DFT results

Mn5O8 (C2/m, monoclinic) by HSE06 → mean atomic volume 10 Å^3/atom; vs experiment: volume 10.42 Å³/atom (diffraction)
Mg8GeSi3O16 (Cm, monoclinic) by r²SCAN → calculated E_g^dir 4.88 eV
Fe4Co4C (I4/mmm) by r2SCAN with spin-orbit coupling in second variation → r2SCAN m_orb at the site with the largest local moment 0.058 μB
Li24Zr6O19(O2)5 (P1, triclinic) by r2SCAN+rVV10 → net magnetic moment μ 0.0 μ_B/atom
CaMo3P (P-3m1, trigonal) by r²SCAN → volumetric mass density 6.28 g/cm³, decomposition energy (negative if stable) 54 meV/atom, energy of cohesion 4.96 eV per atom, Fermi-level density of states 0.32 per eV per atom
Sc2TiSi3 (Cmcm, orthorhombic) by r²SCAN → calculated E_g 0.0 eV
YNbF6 (Cmmm, orthorhombic) by r²SCAN → volumetric mass density 3.31 g/cm³, energy of cohesion 5.68 eV per atom
BaSrI4 (P21/m) by r²SCAN → bulk modulus B 18 GPa
Sr12Pb4Po3Te13 (R3m, rhombohedral) by r2SCAN+rVV10 → volumetric mass density 5.85 g/cm³, decomposition energy (negative if stable) 22 meV/atom, energy of cohesion 3.95 eV per atom
Cs5AgS2 (P21/c) by r²SCAN → net magnetic moment μ 0.0 μ_B/atom
bismuth sulfate (C2/c, monoclinic) by HSE06 → calculated E_g 6.0 eV
LiAlHO (Pm, monoclinic) by r2SCAN+rVV10 → net magnetic moment μ 0.0 μ_B/atom
Pt3Ge2 (Cmcm, orthorhombic) by r²SCAN → bulk modulus B 188 GPa
Bi2CoO5 (P21) by r2SCAN+U+rVV10 → net magnetic moment μ 0.0 μ_B/atom
La12Fe6Sn (Im-3, cubic) by GGA-PBEsol → net magnetic moment μ 0.1 μ_B/atom
CuPdTe3 (P-3m1, trigonal) by r²SCAN → volumetric mass density 7.22 g/cm³, decomposition energy (negative if stable) 8 meV/atom, energy of cohesion 3.19 eV per atom, Fermi-level density of states 0.64 per eV per atom